{"compound": "Au2AgCu2In2", "space_group": "C2/m", "method": "DFT (LDA)", "N(E) within ~0.2 eV of EF [states/eV per atom]": 0.262}
{"compound": "AuLaZn₂Te₄", "space_group": "P2/m", "system": "1 GPa", "method": "DFT-r2SCAN", "remark": "doubtful: the cell's symmetry or starting geometry may have kept it from a lower structure", "N(E) within ~0.2 eV of EF [states/eV per atom]": 0.139}
{"compound": "Ni", "experimental value": "ordered moment 0.6 μB (for Ni, reduced to saturation at 0 K), shear modulus 80 GPa, Young's modulus 210 GPa (298 K)", "method": "DFT (LDA)", "N(E) within ~0.2 eV of EF [states/eV per atom]": 1.647, "mean Fermi velocity ⟨vF⟩ [10⁵ m/s]": 2.869, "spin polarization around the Fermi energy [%]": -79.80, "maximum local spin moment [Bohr magnetons]": 0.633, "GH [GPa]": 115.6, "aggregate Young's modulus Y (VRH) [GPa]": 302.1}
{"compound": "TaV2Ge2", "space_group": "P4/mbm", "method": "LDA (VWN)", "N(E) within ~0.2 eV of EF [states/eV per atom]": 0.883}